Calculated properties

K3NCl6 (C2/m), start: HSE06
functional: G₀W₀@HSE06
least direct gap by G0W0 from HSE06: 5.92 eV
excess of the least direct gap over the band gap by G0W0 from HSE06: 0.00 eV

TaTlRb2S4 (Ama2)
functional: r2SCAN+rVV10
formation energy: -1.24 eV/atom

Ca3MnS4 (Cmmm)
functional: r2SCAN
largest atomic moment: 4.50 μB
magnetisation: 0.00 T
lead of parallel spins over the best other order: -2 meV per magnetic atom

CsMnBr3 (P63/mmc)
functional: r2SCAN+U+rVV10
density: 4.42 g/cm³
energy above competing phases: -33 meV/atom
lab value: density = 4.33 g/cm³ (CsNiCl3 type, X-ray density)

VB3O6 (C2/c)
functional: r2SCAN+U
density: 2.73 g/cm³
energy above competing phases: 50 meV/atom

cubic Laves phase Ni2Y, no spin
functional: PBE
formation energy: -0.43 eV/atom

β-Ga2Se3 (Cc)
functional: HSE06
computed band gap: 1.94 eV
lab value: band gap = 1.98 eV (β, 300 K, electrical)

α-lanthanum disulfide (P21/c)
functional: vdW-DF-cx
magnetic moment: 0.00 μB/atom

NbTl2CsSe4 (I-42m)
functional: r2SCAN+rVV10
magnetic moment: 0.00 μB/atom

calomel (dimercury dichloride)
functional: HSE06
computed band gap: 3.31 eV
lab value: band gap = 3.5 eV

In3Mg (Pm-3m)
functional: r2SCAN
density: 6.30 g/cm³
cohesive energy: 2.30 eV/atom
states at Fermi level: 0.32 per eV per atom

Hf2CdCs2O6 (I4/mmm)
functional: HSE06
computed band gap: 3.73 eV

IrSi3P3 (Cm), start: r²SCAN
functional: G₀W₀@r2SCAN
least direct gap by G0W0 from r2SCAN: 2.49 eV
excess of the least direct gap over the band gap by G0W0 from r2SCAN: 0.57 eV
lab value: smallest direct gap = 1.8 eV (powder, diffuse reflectance)

LaPtSi (P63/mmc)
functional: PBE
density: 8.90 g/cm³
energy above competing phases: 30 meV/atom
cohesive energy: 5.89 eV/atom
states at Fermi level: 0.92 per eV per atom

RbAlO2 (Fd-3m)
functional: PBE
computed band gap: 3.36 eV

NiMnLiSi (F-43m), transition: Curie
functional: PBE linear response
Curie-Weiss temperature by linear response: 1255 K
magnon bandwidth by linear response: 198 meV